First-principles data

alpha-Ti (P63/mmc), -2.4% uniaxial strain along [1-100]; DFT (LDA); cell volume per atom 16.0 Å^3/atom; vs experiment: unstrained Ti (P63/mmc): volume = 17.66 Å³/atom (diffraction)
IrSnSe (iridium tin selenide) (P21/c); DFT-r2SCAN; cell volume per atom 20.4 Å^3/atom
In2Ga2S3Te (Cm); r²SCAN+D3(BJ); cell volume per atom 26.1 Å^3/atom
Mg2Zn3O5 (magnesium zinc oxide) (I-4m2), at a pressure of 1.5 GPa; DFT (LDA); cell volume per atom 11.4 Å^3/atom
LiBiSSe (R3m); DFT-r2SCAN; cell volume per atom 22.8 Å^3/atom
VW2 intermetallic (I4/mmm); optB88-vdW; cell volume per atom 15.1 Å^3/atom
Ga3In2As4Sb (Cm); DFT-HSE06; cell volume per atom 26.2 Å^3/atom
AlBNP (Pmm2), -1% biaxial strain in the (010) plane; r²SCAN-L; cell volume per atom 11.0 Å^3/atom
Cs2Al2N2S (C2/m); DFT (LDA); cell volume per atom 19.8 Å^3/atom
Mo2Co3Cu (P-6m2); DFT-PBEsol (remark: doubtful); cell volume per atom 12.2 Å^3/atom
CdZn2In2O6 (cadmium zinc indium oxide) (R3m), +1.5% biaxial strain parallel to (11-20); DFT-PBEsol; cell volume per atom 13.6 Å^3/atom
YHfZr2 intermetallic (P4/mmm); PET-OMat-S (machine-learned potential); cell volume per atom 24.7 Å^3/atom